{"formula": "tetragonal BaCaW2O8", "sg": "I-4", "xc": "DFT-r2SCAN", "a [Å]": 5.469, "lattice parameter c [Å]": 11.99, "D_calc [g cm⁻³]": 6.230, "mean nearest-neighbor separation [Å]": 1.922, "shortest center-to-vertex distance in the Ba coordination polyhedron [Å]": 2.668, "longest Ba–X distance (X = first-shell neighbor) [Å]": 2.709}
{"formula": "tetragonal CoNiSi4", "sg": "P4/mmm", "case": "at 1.5 GPa", "xc": "DFT-PBEsol", "a [Å]": 3.765, "lattice parameter c [Å]": 5.310, "D_calc [g cm⁻³]": 5.074, "mean nearest-neighbor separation [Å]": 2.295, "shortest center-to-vertex distance in the Co coordination polyhedron [Å]": 2.291, "longest Co–X distance (X = first-shell neighbor) [Å]": 2.291}
{"formula": "Sc2ZrAs2S2", "sg": "Pmmm", "case": "-1.5% biaxial strain in the (010) plane", "xc": "DFT-PBEsol", "a [Å]": 5.088, "b-axis length [Å]": 5.292, "lattice parameter c [Å]": 5.222, "D_calc [g cm⁻³]": 4.667, "mean nearest-neighbor separation [Å]": 2.553, "shortest center-to-vertex distance in the As coordination polyhedron [Å]": 2.544}
{"formula": "monoclinic HfZr2Ti2N5", "sg": "C2/m", "case": "biaxially strained by +1% in the (001) plane", "xc": "DFT-PBE", "a [Å]": 10.06, "b-axis length [Å]": 4.519, "lattice parameter c [Å]": 7.053, "D_calc [g cm⁻³]": 7.752, "mean nearest-neighbor separation [Å]": 2.193, "shortest center-to-vertex distance in the N coordination polyhedron [Å]": 2.161}
{"formula": "NaCu3O2", "sg": "R-3m", "xc": "DFT-PBEsol", "a [Å]": 5.992, "lattice parameter c [Å]": 8.279, "D_calc [g cm⁻³]": 4.753, "mean nearest-neighbor separation [Å]": 1.882, "shortest center-to-vertex distance in the Na coordination polyhedron [Å]": 2.200, "longest Na–X distance (X = first-shell neighbor) [Å]": 2.200}
{"formula": "tetragonal Mo9PtNiCu", "sg": "P4mm", "case": "biaxially strained by +0.8% in the (001) plane", "xc": "DFT-PBEsol", "a [Å]": 3.906, "lattice parameter c [Å]": 11.45, "D_calc [g cm⁻³]": 11.23, "mean nearest-neighbor separation [Å]": 2.709, "shortest center-to-vertex distance in the Cu coordination polyhedron [Å]": 2.712, "longest Cu–X distance (X = first-shell neighbor) [Å]": 2.762}
{"formula": "w-BN", "xc": "DFT-PBEsol", "a [Å]": 2.542, "lattice parameter c [Å]": 4.204, "D_calc [g cm⁻³]": 3.503, "mean nearest-neighbor separation [Å]": 1.560, "experiment": "a = 2.55 Å (wurtzite, 300 K), density = 3.49 g/cm³ (wurtzite, 296 K)"}
{"formula": "tetragonal CoZrP2", "sg": "P4/nmm", "case": "+3% axial strain in the [001] direction", "xc": "DFT-PBE", "a [Å]": 3.569, "lattice parameter c [Å]": 9.180, "D_calc [g cm⁻³]": 6.024, "mean nearest-neighbor separation [Å]": 2.442, "shortest center-to-vertex distance in the P coordination polyhedron [Å]": 2.245, "longest P–X distance (X = first-shell neighbor) [Å]": 2.773}
{"formula": "tetragonal Na6Ni2O5", "sg": "P4_2/mnm", "xc": "PBE+U", "a [Å]": 6.057, "lattice parameter c [Å]": 10.80}
{"formula": "rhombohedral Zr2TaNb2N5", "sg": "R3m", "xc": "DFT-PBEsol", "a [Å]": 3.140, "lattice parameter c [Å]": 38.56, "D_calc [g cm⁻³]": 9.369, "mean nearest-neighbor separation [Å]": 2.206}
{"formula": "monoclinic WMo3SeTe7", "sg": "Pm", "case": "biaxially strained by +0.8% in the (001) plane", "xc": "r²SCAN+D3(BJ)", "a [Å]": 6.290, "b-axis length [Å]": 3.495, "lattice parameter c [Å]": 13.80, "D_calc [g cm⁻³]": 7.908, "mean nearest-neighbor separation [Å]": 2.713, "shortest center-to-vertex distance in the Te coordination polyhedron [Å]": 2.697}
{"formula": "monoclinic CaCoSi2O6", "sg": "C2/c", "xc": "PBE+U", "a [Å]": 9.926, "b-axis length [Å]": 9.037, "lattice parameter c [Å]": 5.326, "conventional unit cell angle β [deg]": 106.1, "experiment": "a = 9.806, b = 8.95, c = 5.243 Å (single crystal, single-crystal X-ray diffraction, on the paper's own axes)"}
{"formula": "monoclinic SnGeSb4Te8", "sg": "P2/m", "case": "-1.5% axial strain in the [100] direction", "xc": "rev-vdW-DF2", "a [Å]": 7.408, "b-axis length [Å]": 4.341, "lattice parameter c [Å]": 14.06, "D_calc [g cm⁻³]": 6.349, "mean nearest-neighbor separation [Å]": 3.024, "shortest center-to-vertex distance in the Sb coordination polyhedron [Å]": 3.011}
{"formula": "cubic VAg3", "sg": "Pm-3m", "case": "+1% axial strain in the [111] direction", "xc": "DFT-PBE", "a [Å]": 4.140, "D_calc [g cm⁻³]": 8.763, "mean nearest-neighbor separation [Å]": 2.915, "shortest center-to-vertex distance in the Ag coordination polyhedron [Å]": 2.915, "longest Ag–X distance (X = first-shell neighbor) [Å]": 2.940, "mean ε_trans [%]": -0.281}
{"formula": "orthorhombic Au2O3", "sg": "Fdd2", "xc": "DFT-PBE", "a [Å]": 10.60, "b-axis length [Å]": 12.99, "lattice parameter c [Å]": 4.058, "D_calc [g cm⁻³]": 10.51, "mean nearest-neighbor separation [Å]": 2.004, "experiment": "a = 10.52, b = 12.827, c = 3.838 Å (diffraction, on the paper's own axes), density = 10.61 g/cm³"}
{"formula": "NiAlF5", "sg": "C2/m", "case": "+1.6% biaxial strain in the (001) plane", "xc": "DFT-PBEsol", "a [Å]": 7.161, "b-axis length [Å]": 7.357, "lattice parameter c [Å]": 3.556, "D_calc [g cm⁻³]": 3.689, "mean nearest-neighbor separation [Å]": 1.821, "shortest center-to-vertex distance in the Al coordination polyhedron [Å]": 1.778}